First-principles data

crystal; space group; case; method; volume [Å³/atom]; lab value
CaGeO3 perovskite; Pnma, orthorhombic; -1.5% biaxial strain in the (100) plane; r2SCAN+D3(BJ); 10.1; unstrained CaGeO3 (Pnma): volume = 10.32 Å³/atom (diffraction)
δ-WN; P-6m2, hexagonal; -; LDA; 9.8; volume = 10.23 Å³/atom (diffraction)
Ti3NbC2Si2; Pmm2, orthorhombic; -; r2SCAN; 13.8; -
Zn2Ni4ScYSr2; C222, orthorhombic; -; LDA; 18.0; -
B2 InRh; -; -; BEEF-vdW; 17.2; volume = 16.32 Å³/atom (diffraction)
PbGe2SeTe2; P3m1; -; r2SCAN+rVV10; 27.9; -
CdMg2O3; P-3m1, trigonal; -0.8% biaxial strain in the (10-10) plane; mBEEF; 10.5; -
Hg3CdSe4; R3m, rhombohedral; at 0.5 GPa; LDA; 27.8; -
TiZnO3; Cmc21, orthorhombic; +1.5% uniaxial strain along [010]; PBEsol; 10.5; -
GaCo2FeC; P4/mmm, tetragonal; -; r2SCAN; 10.6; -
LiNb3O8; Cm; at 8 GPa; PBEsol; 12.5; LiNb3O8 (P21/c) at ambient pressure: volume = 11.39 Å³/atom (diffraction)
AgYOS; R-3m, rhombohedral; -; r2SCAN50; 17.2; -
Ga2BP3; Imm2; -; PET-MAD-S 1.6 (machine-learned potential); 17.0; -
Cu2Rb2SeTe; P-6m2, hexagonal; -; PBEsol; 27.8; -
Au; Fm-3m, cubic; +3% biaxial strain in the (111) plane; LDA; 17.0; unstrained Au (Fm-3m): volume = 16.96 Å³/atom (diffraction)
Ba2Sr2InGa3Al4; I4mm; -; PBEsol; 26.5; -